Simulation summary

r2SCANh gives WZ InAs a calculated band gap of 0.37 eV. In experiments on InAs (wurtzite, P63mc), the band gap is 0.48 eV (nanostructure, 10 K, polarized photocurrent spectroscopy).
DFT (PBE) gives HfZrTi2O8 in Pm, No. 6 a formation energy of -3.19 eV per atom.
PET-OMat-S (machine-learned potential) predicts that K2LiBiCl6 in P4/mmm has a lowest optical phonon at the zone centre (negative if imaginary) of -93.39 cm⁻¹.
WC gives Cr3Fe3Sn2 in P-6m2, No. 187 (uniaxial strain ∥ [0001]: +2%) a density of states within about 0.2 eV of the Fermi level of 0.709 states/eV per atom, a spin polarisation near the Fermi level of 18.44 % and a largest spin moment on one atom of 2.223 μB.
DFT (PBEsol) gives antiperovskite Ca3SnO in Pm-3m a volume of 21.8 Å³ per atom. Experimentally, Ca3SnO (Pm-3m) has a volume of 22.59 Å³/atom (diffraction).
DFT (PBEsol) gives zinc-blende HfC (uniaxial strain ∥ [111]: +1.2%) a volume of 15.6 Å³ per atom.
revTPSS gives CuGaS2 in R-3m, No. 166 (under biaxial strain of +1.5% in the (0001) plane) a density of states within about 0.2 eV of the Fermi level of 0.331 states/eV per atom and a mean Fermi velocity of 3.986 10⁵ m/s.
TPSS gives PdNi3Ge2Si2 in Pm, No. 6 a density of states within about 0.2 eV of the Fermi level of 0.292 states/eV per atom.
DFT (PBE) gives Sn3SiGe4 in P3m1, No. 156 (uniaxial strain ∥ [0001]: +1%) a density of states within about 0.2 eV of the Fermi level of 0.189 states/eV per atom, an energy relative to the unstrained cell of 0.657 meV/atom and a uniaxial stress, positive in tension of 0.898 GPa.
PET-OMat-S+D3(BJ) (machine-learned potential) gives Al6Se5S in Cm, No. 8 a formation energy of -0.69 eV per atom.
DFT (PBE) predicts that hexagonal MnNiGe in P63/mmc, No. 194 (uniaxial strain ∥ [1-100]: -3%) has a mean transverse strain of 0.845 %.
DFT (PBEsol) gives PdPtGeSi in Pm, No. 6 (under biaxial strain of +1% in the (001) plane) a longest distance from Si to its first shell of neighbours of 2.945 Å and a strain normal to the (001) plane of -1.066 %.
MACE-MPA-0 (machine-learned potential) predicts that YTaSe4 in P-4m2, No. 115 (remark: doubtful) has a volume of 23.8 Å³ per atom.
MACE-MPA-0 (machine-learned potential) predicts that PtFe in R-3m, No. 166 has a volume of 14.2 Å³ per atom. In the lab, PtFe (P4/mmm) shows a volume of 13.70 Å³/atom (diffraction).
rev-vdW-DF2 gives Rb2PdAgF6 in Fm-3m, No. 225 (lattice fixed to that of K2PdAgF6) a density of states within about 0.2 eV of the Fermi level of 0.376 states/eV per atom.
DFT-LDA predicts that Ir3PdGeSi3 in Pm, No. 6 has a density of 12.10 g/cm³, a mean distance to the nearest neighbour of 2.411 Å, a lattice constant a of 5.476 Å, a lattice constant b of 3.418 Å, a lattice constant c of 6.159 Å and a β of the conventional cell of 90.35 °.